Within DFT (PBEsol), IrIn [Pm-3m] is found to have an average DOS within approximately ±0.4 eV of the Fermi level of 0.536 states/eV per atom and a highest Gamma-point phonon wavenumber of the calculated cell of 198.4 cm-1. TlAgCd2F4Cl2 [I4mm] (at 1 GPa) was studied in DFT (PBEsol), where its calculated direct band gap equals 2.396 eV. Within HSEsol+SOC, Nb2PtNi [P4/mmm] is found to have an atomic volume of 14.7 A^3/atom. ordered Hf0.5Ti0.5Se1.5S0.5 [C2] was studied in rVV10, where its formation energy per atom equals -1.26 eV per atom. Within AM05, BaMnGa2Ge [P4/mmm] (biaxially strained by +1.2% in the (100) plane) is found to have a calculated energy band gap of 0.00 eV. Within LDA (VWN), Cs2PdCl4 [P4/mmm] is found to have a calculated direct band gap of 1.678 eV. ScNbO4 [P21/c] was studied in SevenNet-0+D3(BJ) (machine-learned potential), where its bulk modulus B equals 195 GPa. HgZnSeTe [R3m] was studied in hybrid DFT (HSE06), where its atomic volume equals 29.1 A^3/atom. Within hybrid DFT (HSE06), W [Pm-3n] ([110] axis strained by +1%, remaining dimensions unchanged) is found to have a lowest ω_opt(Γ) (< 0 if imaginary) of 97.00 cm-1. Within PBEsol on HSE06 bands with spin–orbit coupling, Zn2SSe [P3m1] (+2.25% uniaxial strain along [0001]) is found to have an isotropic average of the electron mobility at room temperature of 470.5 cm²/(V s), a longitudinal electron mobility (parallel to stress, 300 K) of 509.1 cm²/(V s), an average electron mobility perpendicular to the stress at room temperature of 451.3 cm²/(V s), an isotropically averaged hole mobility (T = 300 K) of 69.31 cm²/(V s), a hole mobility along the stress direction at room temperature of 22.08 cm²/(V s) and an average μh normal to the stress axis at room temperature of 92.93 cm²/(V s). Within MACE-MPA-0 (machine-learned potential), GaSnSb [P-3m1] ([1-100] axis strained by +3%, remaining dimensions unchanged) is found to have a strain energy of 5.500 meV/atom and a stress along the uniaxial loading direction (positive for tension) of 1.777 GPa. FeB-type HfSi (at 5 GPa) was studied in PET-OMAD-S (machine-learned potential) (remark: without LO-TO splitting), where its top zone-centre optical mode equals 422 cm-1. Within optB88-vdW, CaCu2Si [R-3m] is found to have an atomic volume of 18.1 A^3/atom. Within hybrid DFT (HSE06), La4N2S3 [C2/c] is found to have a calculated energy band gap of 2.59 eV. Within DFT (PBEsol), Sc2InO [R-3m] is found to have a bulk modulus B of 109 GPa. ZnGa2GeN4 [I-42m] (biaxially strained by +3% in the (001) plane) was studied in mBJ, where its calculated direct band gap equals 2.623 eV. As measured, unstrained ZnGa2GeN4 (alloy, P63mc) has a band gap of 3.02 eV. ordered Hf0.5Zr0.25Ti0.25N [P-6m2] was studied in DFT (r2SCAN), where its ab-plane electron-phonon resistivity at room temperature equals 40.97 μΩ·cm, its c-axis electron-phonon resistivity at room temperature equals 13.88 μΩ·cm, its EPC constant λ equals 0.458 and its mean free path le of conduction electrons at room temperature equals 6.655 nm. hexagonal La2O3 [P-3m1] was studied in DFT (r2SCAN), where its lattice parameter a equals 3.935 angstrom, its cell length c equals 6.127 angstrom, its crystallographic density Dx equals 6.584 g cm⁻³, its average distance from each atom to its closest neighbor equals 2.438 angstrom and its mean bond length at the La site for 7-fold coordination equals 2.533 angstrom. Experiment gives it a = 3.938 Å and a density of 6.51 g/cm³ (theoretical full density). YSeF [P-6m2] was studied in rVV10, where its highest Gamma-point phonon wavenumber of the calculated cell equals 351.2 cm-1. TaTiC [P31m] was studied in r²SCAN+SOC, where its atomic volume equals 13.4 A^3/atom. Within MACE-MPA-0 (machine-learned potential), Cd6HfO8 [Fm-3m] (constrained to the Ca6HfO8 lattice) is found to have a lowest ω_opt(Γ) (< 0 if imaginary) of 51.68 cm-1. Ni2In [Fd-3m] was studied in MS-PBEl, where its formation energy per atom equals -0.01 eV per atom. Within DFT (r2SCAN), ScSn2TaO6 [Amm2] is found to have a bulk modulus B of 108 GPa. Within hybrid DFT (HSE06), CsKCd2SPo2 [Cm] (biaxially strained by +2.4% in the (001) plane) is found to have a lattice parameter a of 15.30 angstrom, a b-axis lattice constant of 4.837 angstrom, a cell length c of 8.794 angstrom, a crystallographic density Dx of 5.155 g cm⁻³, an average distance from each atom to its closest neighbor of 2.882 angstrom and a shortest S nearest-neighbour distance of 2.520 angstrom.